First-principles data

La5Ga2 [Ibam] by MACE-MPA-0 (machine-learned potential) => V/N 30.3 A^3/atom
ordered In0.125Ga0.375Al0.5P [R3m], Pb_Al defect (site 2 of 4), 1 in 12 by hybrid DFT (HSE06) (remark: doubtful: the k-mesh, or the interpolation on it, may be too coarse) => calculated width of the largest electronic gap close to EF 0.674 eV, net spin magnetization integrated over the cell 1 μB, maximum local spin moment 0.118 μB
Ca3Mg2In3(100) surface [Immm], 11.7 Å film by r2SCAN+D3(BJ)+SOC (remark: doubtful: it includes the strain energy of another functional's geometry) => surface energy γ 1.10 J/m2
Nb2WMo2S10, nanosheet by DFT (PBEsol) => WF 5.91 eV
TiPt3Se8 [P-3m1], neutral Pt vacancy (site 2 of 2), 36-atom cell, from the pure elements by r2SCAN+D3(BJ) => ΔEf 3.53 eV
ordered Sn0.3125Ge0.5625Si0.125 [Cm] by DFT (PBEsol) => average DOS within approximately ±0.4 eV of the Fermi level 0.121 states/eV per atom
ScGaAl [Pnma] by DFT (PBEsol) => minimum optical phonon frequency ω_min at the Γ point (imaginary modes negative) 80.76 cm^-1
TiCo3, (0001)-oriented film, about 8 Å thick by DFT (PBEsol) => magnetic moment 0.75 Bohr magnetons per atom
ordered Ga0.75Al0.25As [P2_1], Ge_Ga defect (site 3 of 3), 1 in 12 by hybrid DFT (HSE06) => calculated energy separation between the highest filled and lowest empty states 0.000 eV
Pt4Pd5Zn4, (110)-oriented film, about 14 Å thick (on the ordered crystal's own axes) by optB88-vdW => WF 4.99 eV
SrAg8Ga4 [P-1] by hybrid DFT (HSE06) => average DOS within approximately ±0.4 eV of the Fermi level 0.261 states/eV per atom
ordered W1.5Mo1.5Al [R32] by PET-MAD-S 1.6 (machine-learned potential) => Hill shear modulus 141.8 GPa, Young's modulus (Voigt–Reuss–Hill average) 345.9 GPa, c11 386.8 GPa, c12 105.9 GPa, c13 126.0 GPa, c33 363.2 GPa
Ta3NbMn2, (110) film, about 9 Å thick ({110} on the underlying cubic axes) by DFT (PBEsol) => WF 4.57 eV
NaCaCrH6 [F-43m] by DFT-LDA => maximum local spin moment 3.138 μB
CdI2-type SiS2, W_Si defect, 1 in 24 by r2SCAN+rVV10 => net spin magnetization integrated over the cell 2 μB, maximum local spin moment 1.111 μB
CaIrO3 [Cmcm] by optB88-vdW => magnetic moment 0.00 Bohr magnetons per atom [observed: saturation moment per atom = 0.008 μB (polycrystal, 5 K, SQUID magnetometry)]
BaTlSb(10-10) surface [P6_3mc], 12.6 Å film by DFT (PBEsol) => VBM depth below vacuum 3.26 eV
Hf2NbGe(110) surface [P4/mmm], 4.9 Å film by vdW-DF3-opt2 (remark: doubtful: it includes the strain energy of another functional's geometry) => surface energy γ 1.94 J/m2
Mg2Ga [P31c], Si_Ga defect (9-fold site), 1 in 18 by PET-OMat-S (machine-learned potential) (remark: doubtful) => substitution energy E_sub 0.32 eV
Hf4RuRh [P4/mmm] by rVV10 => calculated electronic band gap 0.00 eV
PtCo3 [Fmmm] by EAM (force field) => Hill shear modulus 54.17 GPa, Young's modulus (Voigt–Reuss–Hill average) 148.8 GPa, c11 232.8 GPa, c12 175.0 GPa, c13 179.3 GPa, c33 226.1 GPa
Ta10Ge7 [P-31m] by mBEEF => average DOS within approximately ±0.4 eV of the Fermi level 0.457 states/eV per atom
ordered In0.6Ga0.4As0.8Sb0.2 [Cm] by r2SCAN+SOC (remark: doubtful: the gap is so narrow that the bands may be crossed or inverted) => calculated direct band gap 0.081 eV
CaMg6Cu6 [P6/mmm], V_Mg (q = 0) defect (15-fold site), 39-atom cell by HSE12 => average DOS within approximately ±0.4 eV of the Fermi level 0.346 states/eV per atom
spinel Ni2GeO4, Li_Ge defect, 1 in 4 by DFT (r2SCAN) => net spin magnetization integrated over the cell 13 μB, maximum local spin moment 1.593 μB
Sn2Ge2RuP4 [P1] by WC (remark: doubtful: it includes the strain energy of another functional's geometry) => mixing enthalpy with respect to P1 Ge4RuP4 and P1 Sn4RuP4 31.25 meV/atom
Zr6Ga2Al(10-10) surface [P-62m], 19.5 Å film by OFR2 (remark: doubtful: it includes the strain energy of another functional's geometry) => surface energy γ 1.88 J/m2
Y8InSn5 [I-4] by mBEEF => average DOS within approximately ±0.4 eV of the Fermi level 0.500 states/eV per atom
TaVO5 [Pnma], As_O defect (site 1 of 4), 1 in 20 by DFT (PBEsol) (remark: doubtful) => net spin magnetization integrated over the cell 0.500 μB, maximum local spin moment 0.202 μB
Zr3Sn(001) surface [Cmcm], 5.1 Å film by r2SCAN+SOC (remark: doubtful: it includes the strain energy of another functional's geometry) => surface energy γ 1.54 J/m2
Mg2Sn2GeO8 [C2/m], Si_Sn defect, 1 in 4 by hybrid DFT (HSE06) => substitution energy E_sub -3.61 eV
Cu3Pd3In2SnSb [Pm] by optB86b-vdW => average DOS within approximately ±0.4 eV of the Fermi level 0.315 states/eV per atom